Within r2SCAN, C_{N} (next to 3 In, 1 Sc and 2 Y) in YScInN3 (yttrium scandium indium nitride) in P2/m (site fraction 1/12) is found to have an a of 5.802 Å, a b of 3.352 Å, a c-axis length of 8.046 Å, an average nearest-neighbor distance at the 6-coordinate dopant site of 2.344 Å and a change in cell volume per atom of 0.970 %. Within r2SCAN, Nb10Ga6C (niobium gallium carbide) in P-31m is found to have an a of 7.747 Å and a c-axis length of 5.260 Å. Within r2SCAN, an isolated sheet of HfZrTaS6 (hafnium zirconium tantalum sulfide) is found to have an a of 3.557 Å, a b of 18.56 Å and a distance between the outermost atomic planes of 2.963 Å. Within r2SCAN, Al4CO4 in Cmc21 is found to have an a of 5.735 Å, a b of 8.533 Å, a c-axis length of 9.090 Å, a mass per unit volume of 2.746 g/cm³, a mean distance to the closest neighbouring atom of 1.799 Å and a shortest interatomic distance d_min of 1.748 Å. Measurements on it find a = 5.76, b = 8.537, c = 9.121 Å (diffraction, on the paper's own axes). Within rev-vdW-DF2, Br substituting for Se (site 1 of 5) in Hf3ZrS3Se5 in P1 (1 in 10) is found to have an a of 3.689 Å, a b of 6.384 Å, a c-axis length of 12.70 Å, an average nearest-neighbor distance at the 3-coordinate dopant site of 2.784 Å and a change in cell volume per atom of -0.230 %. Within r2SCAN, SrCaTi2N4 (strontium calcium titanium nitride) in P4mm is found to have an a of 3.839 Å and a c-axis length of 7.620 Å. Bi_{Te} (site 1 of 3) in Cd2Mg2SeTe3 in R3m (site fraction 1/12) was studied in r2SCAN, where its a equals 4.501 Å, its c-axis length equals 44.75 Å, its average nearest-neighbor distance at the 4-coordinate dopant site equals 2.848 Å and its change in cell volume per atom equals 0.347 %. Within PBEsol, YAuSi (yttrium gold silicide) in Pnma is found to have an a of 7.035 Å, a b of 4.225 Å, a c-axis length of 7.720 Å, a mass per unit volume of 9.088 g/cm³, a mean distance to the closest neighbouring atom of 2.689 Å and a shortest interatomic distance d_min of 2.545 Å. Au4GeSb3 in Pm-3m was studied in r2SCAN, where its a equals 5.635 Å, its mass per unit volume equals 11.38 g/cm³, its mean distance to the closest neighbouring atom equals 2.817 Å and its average bond length from Au to its 6 closest atoms equals 2.817 Å. Within PBEsol, Na_{Pt} in L12 Pt3Co (site fraction 1/24) is found to have an a of 3.833 Å, an average nearest-neighbor distance at the 12-coordinate dopant site of 2.726 Å and a change in cell volume per atom of 0.203 %. Se2S in P21 was studied in r²SCAN+D3(BJ), where its a equals 4.111 Å, its b equals 8.281 Å and its c-axis length equals 4.760 Å. Within r2SCAN, ZrGe4SiN8 in R3m is found to have an a of 5.911 Å and a c-axis length of 14.41 Å. Within r²SCAN+rVV10, Cu_{Sn} in 1T-tin(IV) selenide in P-3m1 (site fraction 1/9) is found to have an a of 3.794 Å, a c-axis length of 6.205 Å, an average nearest-neighbor distance at the 6-coordinate dopant site of 2.547 Å and a change in cell volume per atom of -1.863 %. stannite-type CZTSe was studied in r2SCAN, where its a equals 5.694 Å and its c-axis length equals 11.40 Å. In the lab, Cu2ZnSnSe4 (I-42m) shows a = 5.688, c = 11.401 Å (powder XRD). N substituting for O in Cu6MoO8 in Pm-3 (1 in 16) was studied in r2SCAN, where its a equals 5.430 Å, its average nearest-neighbor distance at the 4-coordinate dopant site equals 1.931 Å and its change in cell volume per atom equals -0.140 %. Sn_{Sb} in Ba3SbO6 in R-3 (site fraction 1/4) was studied in r2SCAN, where its a equals 6.400 Å, its c-axis length equals 14.88 Å, its average nearest-neighbor distance at the 6-coordinate dopant site equals 2.062 Å and its change in cell volume per atom equals 0.486 %.